DFT results

Hf4AuZnN2 (11-20) (P-6m2, no. 187), d_slab = 4.8 Å; DFT (PBEsol); vacuum work function 3.66 eV
FeCo3 (11-20) (R-3m, no. 166), d_slab = 4.9 Å; HISS; vacuum work function 4.16 eV
RhCu8 (I4/mmm), (110) surface, 21.5 Å film; vdW-DF2; vacuum work function 4.94 eV
BaInGe (11-20) (P3m1, no. 156), d_slab = 11.4 Å; HSE06 hybrid DFT (remark: doubtful); vacuum work function 3.48 eV
LaCoGeN (100) (P4/nmm, no. 129), d_slab = 7.6 Å; r2SCAN+rVV10; vacuum work function 3.14 eV
NbCrS5 (P21/m), sheet, 2 layers; DFT (PBEsol); vacuum work function 5.02 eV
TaMoS2Te2, W_Ta in a sheet, substituted fraction x = 1/6; HSE06 hybrid DFT (remark: doubtful); vacuum work function 4.94 eV
Ni2B (111) (Fm-3m, no. 225), d_slab = 8.3 Å; HSE06 hybrid DFT; vacuum work function 4.75 eV
Sr2AgAl (P21/m), (010) surface, 11.6 Å film; HSE06 hybrid DFT; vacuum work function 2.71 eV
Mo3InS3 (0001) (P63/m, no. 176), d_slab = 4.4 Å; DFT (PBEsol) (remark: doubtful); vacuum work function 4.57 eV
Zr2NiCu (001) (P21/m, no. 11), d_slab = 5.9 Å; vdW-DF3-opt1; vacuum work function 3.42 eV
Ag13In2 (110) (P-1, no. 2), d_slab = 7.8 Å; DFT (PBEsol); vacuum work function 4.31 eV
HfTi3Pd2 (P4mm), (110) surface, 8.8 Å film; r2SCAN meta-GGA; vacuum work function 3.97 eV
MnHfSb2 (10-10) (P-3m1, no. 164), d_slab = 13.7 Å; BLYP; vacuum work function 4.22 eV
Heusler ZrNi2Ga (110) (Fm-3m, no. 225), d_slab = 8.5 Å; DFT (PBEsol); vacuum work function 3.89 eV
CaNi4Sn2 (I4/mcm), (101) surface, 10.9 Å film; DFT-LDA; vacuum work function 4.11 eV
anti-CdCl2-type Y2C (11-20), d_slab = 8.9 Å; SG4; vacuum work function 2.66 eV [measured: Y2C (R-3m): work function = 2.9 eV (polycrystal, photoelectron spectroscopy)]
Ta2Nb5 (110) (I4/mmm, no. 139), d_slab = 6.9 Å; DFT (PBEsol); vacuum work function 4.75 eV
LuRhSn (P-62m), (10-10) surface, 19.5 Å film; DFT (PBEsol); vacuum work function 3.89 eV
SrPd4Bi2, (001) film, roughly 11 angstroms thick, using the ordered phase's crystallographic axes; DFT (PBEsol); vacuum work function 3.94 eV
inverse Heusler Mn2CoSb (110), d_slab = 6.3 Å; r2SCAN meta-GGA (remark: doubtful); vacuum work function 4.41 eV
Mg2Ga2Al3 (100) (C2/m, no. 12), d_slab = 9.4 Å; HSE06 hybrid DFT; vacuum work function 4.07 eV
Mg2YNi, (001) film, film thickness ~12 Å, plane indexed on the ordered lattice, Cd replacing the outermost Mg atoms; HSE06 hybrid DFT; vacuum work function 3.69 eV
AgSnMnTe3 (010) (P21/m, no. 11), d_slab = 8.1 Å; DFT (PBEsol); vacuum work function 4.78 eV